(11-20)-oriented AsCd2Cl surface (R3m, rhombohedral), t_film = 8.8 Å / PBE+D3(BJ) / ionization potential 5.2 eV
Ga2TeSe, sheet / HSE06@PBE / ionization potential 5.9 eV
(1 1 0)-oriented InN2Sc surface (P4/mmm, tetragonal), t_film = 4.6 Å / DFT-PBE / ionization potential 3.9 eV
cadmium(II) telluride (CdTe), (1 1 0)-oriented surface, t_film = 13.8 Å / DFT-r2SCAN / ionization potential 5.5 eV [expt.: ionisation energy 5.8 eV ((110) face)]
(0 1 0)-oriented GeN2Sn surface (Ima2, orthorhombic), t_film = 11.7 Å / DFT (LDA) / ionization potential 4.8 eV
zirconium titanate (ZrTiO4) (Pmn2_1, orthorhombic), (1 0 0)-oriented surface, t_film = 3.9 Å / DFT-PBE / ionization potential 7.5 eV
In2PSb (R3m), (11-20) surface, 4.4 Å film / RPBE / ionization potential 4.8 eV
GeSSe (P2/m), sheet, 2 layers / DFT-r2SCAN / ionization potential 5.9 eV
(1 1 0)-oriented zincblende zinc monosulfide surface (F-43m, cubic), t_film = 7.6 Å / DFT (LDA) / ionization potential 6.3 eV [expt.: ionisation energy 7.5 eV ((110) face, photoemission)]
(1 0 0)-oriented CSi4 surface (I-4m2, tetragonal), t_film = 3.5 Å / DFT-PBEsol / ionization potential 4.6 eV
(0001)-oriented epsilon-diindium trisulfide surface, t_film = 8.8 Å / DFT-PBE / ionization potential 6.8 eV
InGaS2 (P63mc), sheet, 4 layers / r2SCAN+D4 (remark: doubtful) / ionization potential 6.6 eV
(1 0 0)-oriented O5TaV surface (Pmn2_1, orthorhombic), t_film = 3.8 Å / revPBE / ionization potential 6.6 eV
(0001)-oriented alpha-quartz silicon(IV) oxide surface, t_film = 9.1 Å / DFT-PBEsol / ionization potential 8.4 eV [expt.: SiO2 (amorphous): ionisation energy 9.4 eV]
BaF2I2Sr, two-dimensional crystal / DFT-PBEsol / ionization potential 6.8 eV
GeSiO4 (I41md), (110) surface, 4.3 Å film / RPBE / ionization potential 8.4 eV